[PBEsol] In2Ga2BAs5 [I-4m2], +4.5% uniaxial strain along [110], other dimensions held: lowest zone-centre optic mode frequency (negative when imaginary) = 43.90 cm⁻¹
[r2SCAN] HgMg2O3 [R-3m] (remark: without LO-TO splitting): top zone-centre optical mode = 707 cm⁻¹
[PET-OMAD-S (machine-learned potential)] Pd4TaW [P4/mmm]: enthalpy of formation = -0.22 eV/atom
[BEEF-vdW] AgIn3La [I4mm]: lowest zone-centre optic mode frequency (negative when imaginary) = 43.18 cm⁻¹
[LDA] K2CaH3F [Immm]: calculated Eg^dir = 2.961 eV
[HISS] Ag3VTe4 [P-43m], -1% biaxial strain in the (110) plane: calculated Eg^dir = 1.536 eV, E(ε) − E(0) = 0.622 meV atom⁻¹, mean in-plane stress (negative in compression) = -0.285 GPa
[r2SCAN] C3W2Zr2 [Imm2]: electron-phonon coupling constant λ = 0.966, electronic mean free path ℓ at 300 K = 2.158 nm
[r2SCAN] Pd7Cd [Fm-3m], +2.4% uniaxial strain along [110]: density of states within about 0.2 eV of the Fermi energy = 1.347 states/eV per atom, E(ε) − E(0) = 3.046 meV atom⁻¹, stress along the uniaxial loading direction (positive for tension) = 2.403 GPa
[LDA] GaS [R-3m]: calculated Eg^dir = 1.427 eV; vs experiment: GaS (3-layer polytype, R-3m): band gap = 2.55 eV (film, room-temperature photoluminescence)
[HSE06+D3(BJ)] AuF2 [Cmce], -2% [001] uniaxial strain (remark: without LO-TO splitting): top zone-centre optical mode = 511 cm⁻¹
[SevenNet-0 (machine-learned potential)] Au2PdZn2 [R-3m], 3 GPa: lowest zone-centre optic mode frequency (negative when imaginary) = 64.81 cm⁻¹
[HSE06] MgO3Ti [Pnma], constrained to the MgSiO3 lattice: ⟨dNN⟩ = 1.863 Å, average of the 6 shortest interatomic distances from the Ti site = 1.855 Å
[vdW-DF2] BaCu2SeSiTe3 [Cm] (remark: doubtful: it relaxed to a cell whose proportions differ from the given one's by over 8%): calculated Eg^dir = 0.523 eV
[PBEsol] La2Se3 [P21/m]: calculated energy gap = 1.41 eV; vs experiment: La2Se3 (I-43d): band gap = 2.3 eV
[PET-OMAD-S+D3(BJ) (machine-learned potential)] Ag4TiTe4 [I-42m]: VRH shear modulus G = 9.24 GPa, Hill-averaged Young's modulus = 26.26 GPa, elastic stiffness constant C11 = 67.64 GPa, elastic stiffness constant C12 = 46.91 GPa, elastic stiffness constant C13 = 50.08 GPa, elastic stiffness constant C33 = 69.92 GPa
[r2SCAN] N3ScV2 [Immm]: atomic volume = 9.4 Å³/atom